First-principles data

1T-SnSSe by PBE+D3 -> average volume per atom 25.0 Å³ per atom
TiSi2-type titanium digermanide by GGA-PBEsol -> average volume per atom 15.5 Å³ per atom; vs lab value: volume = 15.97 Å³/atom (diffraction)
Lu<sub>2</sub>Zn<sub>17</sub> (No. 166) by AM05 -> average volume per atom 14.4 Å³ per atom; vs lab value: volume = 15.85 Å³/atom (diffraction)
ordered Ga<sub>0.5</sub>Al<sub>0.5</sub>P (No. 156) by GGA-PBEsol -> average volume per atom 20.3 Å³ per atom
IrPtSi<sub>2</sub> (No. 11) by GGA-PBEsol -> average volume per atom 14.5 Å³ per atom
ordered LaRu<sub>3</sub>Si<sub>0.5</sub>Ge<sub>1.5</sub> (No. 187) by GGA-PBEsol -> average volume per atom 17.0 Å³ per atom
ordered MgGeAs<sub>0.5</sub>P<sub>1.5</sub> (No. 5) by GGA-PBE -> average volume per atom 23.3 Å³ per atom
ordered Si<sub>0.75</sub>Ge<sub>0.25</sub> (No. 115) by GFN1-xTB (tight binding) -> average volume per atom 22.6 Å³ per atom